Calculated properties

Task: estimate the rVV10+U result for orthorhombic CuGeO3 (remark: not the ground state).
Answer: maximum local spin moment 0.711 μ_B

Q: What does r2SCAN give for a two-dimensional structure of MnPdO4 [C2/m] (1 layer) (remark: not the ground state)?
A: The maximum local spin moment is 2.711 μ_B.

Q: What does M06 give for Ru_Si in Mg2SiO4 [Cmc21] (1 in 6) (remark: doubtful: differences from other cells or methods may come from unequal k-meshes, smearings or other settings)?
A: The maximum local spin moment is 1.541 μ_B.

Task: estimate the PBEsol result for the (010) surface of EuH2 [Pnma] (3.6 Å film).
Answer: maximum local spin moment 6.625 μ_B

Q: What does PBEsol give for Nb_Si (site 2 of 4) in SiO2 [P1] (1 in 16) (remark: doubtful)?
A: The maximum local spin moment is 0.435 μ_B.

Task: estimate the vdW-DF-cx result for Hf2Zr2VS10 [C2/m].
Answer: maximum local spin moment 1.111 μ_B

Q: What does vdW-DF2 give for BaCoS2O8 [C2/m]?
A: The maximum local spin moment is 2.637 μ_B.

Task: estimate the MN12-SX result for Cr7Se8 [C2/m].
Answer: maximum local spin moment 3.741 μ_B

Q: What does PBEsol+SOC give for the (110) facet of Ba2TbSbO6 [Fm-3m] (6.0 Å film)?
A: The maximum local spin moment is 5.699 μ_B and the maximum on-site orbital magnetic moment (absolute value) is 1.323 μ_B.

Q: What does r2SCAN give for a (110) film of ZrCu2In (about 9 Å thick, with Co for the outermost Cu) (remark: doubtful)?
A: The maximum local spin moment is 1.583 μ_B.

Q: What does r2SCAN give for the (010) surface of Ag2CrGaF8 [Cmmm] (7.6 Å film)?
A: The maximum local spin moment is 2.540 μ_B.

Q: What does PBEsol give for LiCoPO4 [C2/c]?
A: The maximum local spin moment is 2.546 μ_B.
In experiments on LiCoPO4 (olivine, Pnma), the ordered moment is 3.35 μB (for Co).

Task: estimate the optB88-vdW result for CoAl2S4 [I41/amd] (remark: not the ground state).
Answer: maximum local spin moment 2.321 μ_B

Task: estimate the PBEsol result for the (11-20) facet of Na3SmBr6 [R-3] (3.7 Å film).
Answer: maximum local spin moment 5.228 μ_B

Task: estimate the HSE06+D3(BJ) result for As_Ge in La2GeI2 [R-3m] (1 in 7).
Answer: maximum local spin moment 0.049 μ_B

Q: What does PBEsol+SOC give for the (100) facet of zircon-type GdVO4 (3.6 Å film)?
A: The maximum local spin moment is 6.730 μ_B and the maximum on-site orbital magnetic moment (absolute value) is 0.021 μ_B.

Q: What does HSE06 give for a two-dimensional structure of HfCrS2Te2 [P2/m] (1 layer)?
A: The maximum local spin moment is 3.050 μ_B.

Q: What does HSE06 give for Mn2VCr3W2O16 [Imm2] (remark: not the ground state)?
A: The maximum local spin moment is 3.790 μ_B.

Q: What does HSE12 give for KGdTe2 [R-3m]?
A: The maximum local spin moment is 7.071 μ_B.

Task: estimate the HSE06 result for the (001) facet of scheelite CeNbO4 (5.6 Å film).
Answer: maximum local spin moment 0.972 μ_B

Task: estimate the r2SCAN result for Mn3Al9Si [P63/mmc] (remark: doubtful: the moment doesn't fit the electron count, so bands are partly filled on this k-mesh).
Answer: maximum local spin moment 1.983 μ_B

Q: What does HISS give for V_Ca (q = 0) (site 1 of 2) in Ca3CrN3 [Cmcm] (28-atom cell) (remark: doubtful: differences from other cells or methods may come from unequal k-meshes, smearings or other settings)?
A: The maximum local spin moment is 0.854 μ_B.

Task: estimate the HSE06 result for the (101) facet of Mn2Co4Ga2C [I4/mmm] (12.6 Å film).
Answer: maximum local spin moment 3.509 μ_B

Q: What does PBEsol give for the (10-11) facet of Mn3Ga4 [R-3m] (3.5 Å film)?
A: The maximum local spin moment is 3.333 μ_B.